Simulation summary

Compound	Space group	Theory	Remark	Calculated band gap [eV]	expt.
CoRhAs	Pnma	DFT-PBE	-	0.00	-
SrPtGe	P63/mmc	DFT-PBE	-	0.00	-
Ta₂Re₂Co₃	P6/mmm	DFT-r2SCAN	-	0.00	-
KPrSiS4	P21	HSEsol	4f levels left out	3.52	-
lithium antimonate	R3c	DFT-HSE06	-	3.88	-
cubic cesium tin trichloride	-	DD-r2SCANH with spin-orbit coupling	-	1.14	band gap 2.83 eV (cubic perovskite, powder, 300 K, UV-visible diffuse reflectance)
Mn₄Se₅	C2/m	DFT-r2SCAN	-	0.00	-
KLiMgSe₂	I4̄m2	r2SCAN+rVV10	-	3.11	-
CsBa2Tl	Fm-3m	DFT-HSE06	-	0.00	-
CoNbCl₆	R3	r2SCAN+U	-	0.60	-
TlBi2O4Br	Amm2	r2SCANh	-	1.41	-
POIBr₂	P1̄	DFT-HSE06	-	3.57	-
Zn₄N₂ICl	Pmn2₁	DD-RSH-CAM with spin-orbit coupling	-	3.89	-
LaYNCl₃	P2₁/m	DFT-HSE06	-	3.61	-
merwinite (tricalcium magnesium disilicate)	-	DFT-HSE06	-	6.75	-
BiCdO₂I	P4/nmm	DFT-HSE06	-	0.00	BiCdO2I (alloy, I4/mmm): band gap 2.52 eV (nanostructure, optical absorption edge)